Simulation summary

According to DFT-LDA, MnPS3 [C2/m] has a highest spin moment of any atom of 4.317 μB. In experiments on MnPS3 (C2/m), the ordered moment is 4.43 μB (monoclinic layered, antiferromagnetic, for Mn, neutron powder diffraction).
At the optB88-vdW level, super-tetragonal FeBiO₃ shows a highest spin moment of any atom of 3.676 μB. In experiments on FeBiO3 (R3c), the ordered moment is 3.9 μB (for Fe, give or take 0.2, including the spin that spreads onto neighbouring oxygen, at 5 K, by inelastic neutron scattering, on a single crystal).
At the r2SCAN+rVV10 level, copper lead magnesium oxide (CuPbMg₂O₄) [Pmm2] shows a highest spin moment of any atom of 0.623 μB.
At the HSE06+D3(BJ) level, vanadium platinum telluride (VPtTe₄) [P2/m] shows a highest spin moment of any atom of 1.961 μB.
At the PBEsol+SOC level, manganese chromium tin oxide (MnCr₂SnO₆) [R3] shows a highest spin moment of any atom of 4.330 μB and a largest orbital moment magnitude on any atom of 0.033 μB.
At the DFT (PBEsol) level, indium manganese vanadium fluoride (InMnVF₆) [P312] (uniaxial strain ε = -3.6% along [112̄0]) shows a highest spin moment of any atom of 4.109 μB, a ΔE vs. the undeformed cell of 1.322 meV atom⁻¹ and a uniaxial stress (tension positive) of -1.057 GPa.
According to AM05, the Co-Pd-Cu compound Co₂PdCu₂ [C2/m] (120° spiral magnetic order) has a highest spin moment of any atom of 1.345 μB and an energy relative to the state initialized with parallel spins of 148.2 meV per Co atom.
At the rVV10 level, C₁₂H₁₂Cl₄CuN₂ [P1̄] shows a highest spin moment of any atom of 0.492 μB.